| Compound | Symmetry | Case | experiment | Functional | Volume [Å³/atom] |
|---|---|---|---|---|---|
| AlInO3 | R3c | -0.8% biaxial strain in the (0001) plane | - | PET-OMAD-S (machine-learned potential) | 10.1 |
| silicon carbide (SiC) | Cm | - | SiC (R3m): volume 10.35 Å³/atom (diffraction) | GFN1-xTB (tight binding) | 11.2 |
| ordered InP0.6As0.4 | R3m | -2.4% biaxial strain parallel to (0001) | - | GGA-PBEsol | 25.6 |
| Ta4VCN4 | Cm | - | - | r²SCAN | 10.6 |
| TaNbC | P-3m1 | +0.75% biaxial strain parallel to (11-20) | - | optB86b-vdW | 14.1 |
| TiMoN2 | P6_3/mmc | +1% biaxial strain parallel to (0001) | - | LDA | 9.6 |
| BiSbSe2Te | R3m | +1.5% biaxial strain in the (0001) plane | - | PET-OMat-S+D3(BJ) (machine-learned potential) | 29.4 |
| TiW2CN2 | Amm2 | - | - | LDA | 9.9 |
| ordered NiSi0.25Ge0.75 | Pm | -0.8% biaxial strain parallel to (100) | - | MACE-MPA-0 (machine-learned potential) | 13.2 |
| ordered Ca3AsCl1.5Br1.5 | Pmmm | -1.5% biaxial strain parallel to (001) | - | GGA-PBEsol | 26.9 |
| LaPdInO4 | I4mm | at 16 GPa | - | GGA-PBE | 12.5 |
| WMo3N4 | P2/m | -1.2% biaxial strain in the (010) plane | - | GGA-PBEsol | 9.7 |
| Rb2CuSbCl6 | P-3m1 | - | - | GGA-PBEsol | 27.1 |
| Pb2GeSiO8 | P3 | - | - | SevenNet-l3i5 (machine-learned potential) | 22.1 |
| EuMg2Bi2 | P-3m1 | - | volume 30.90 Å³/atom (173 K, diffraction) | SevenNet-l3i5 (machine-learned potential) | 31.9 |
| ordered InP0.375As0.625 | Pm | +2% biaxial strain parallel to (001) | - | GGA-PBEsol | 27.9 |
| La3Ni20P6 | Fm-3m | - | - | GGA-PBE | 12.9 |
| vacancy-ordered double perovskite rubidium hafnium chloride | - | - | - | GGA-PBEsol | 28.4 |
| C14 HfAl2 | P63/mmc | -0.8% biaxial strain in the (0001) plane | - | PET-MAD-S 1.6 (machine-learned potential) | 16.8 |
| cupric oxide (CuO) | P4_2/mmc | -1.5% biaxial strain parallel to (001) | unstrained CuO (C2/c): volume 10.13 Å³/atom (diffraction) | MACE-MPA-0 (machine-learned potential) | 11.0 |
| Ba2ZrSnO6 | P4/mmm | - | - | rigid-ion Morse (force field) | 14.4 |
| Co3NiSi4 | R3 | -1% biaxial strain parallel to (11-20) | - | GGA-PBEsol | 10.5 |
| manganese ditelluride (MnTe2) | Pa-3 | - | volume 27.89 Å³/atom (diffraction) | PET-OMat-S (machine-learned potential) | 21.4 |
| BAlN2 | P-4m2 | - | - | GGA-PBEsol | 8.1 |
| TiNbCu4 | F-43m | - | - | MACE-MPA-0 (machine-learned potential) | 13.9 |
| AgCu3Mn2F12 | Cmmm | - | - | PBE+U | 12.9 |
| ordered Sn0.625Ge0.375O | Cm | under 0.5 GPa | - | r2SCAN+rVV10 | 16.1 |
| MgZn2O3 | P3m1 | - | - | GGA-PBE | 12.3 |
| ordered Sb2Se0.5Te2.5 | Cm | under 2 GPa | - | rev-vdW-DF2 | 29.8 |
| Cs2LiSbCl6 | P4/mmm | P4/mmm order with 33% unlike pairs | - | PBE+D3 | 31.2 |
| potassium chloride (KCl) | - | under 4 GPa | KCl (Fm-3m) at ambient pressure: volume 31.08 Å³/atom (298 K, diffraction) | r2SCAN+rVV10 | 26.5 |
| WRu3O8 | Pmmm | +0.5% biaxial strain parallel to (001) | - | r²SCAN | 10.8 |